Calculated properties

Ga4TeSe2S, free-standing 2D crystal by HSE06@PBE (remark: doubtful) -> electron affinity 3.49 eV
β-pyrochlore CsOs2O6, +3% equibiaxial strain in (001) by r²SCAN -> mean atomic volume 15.2 Å³/atom
Mg2ZrTiO6 (I4mm) by LDA (remark: doubtful: it includes the strain energy of another functional's geometry) -> E_f -2.99 eV atom⁻¹
orthorhombic Ta2O5 (No. 59) by r²SCAN -> mean atomic volume 13.8 Å³/atom; vs expt.: Ta2O5 (Pmmm): volume 12.73 Å³/atom (diffraction)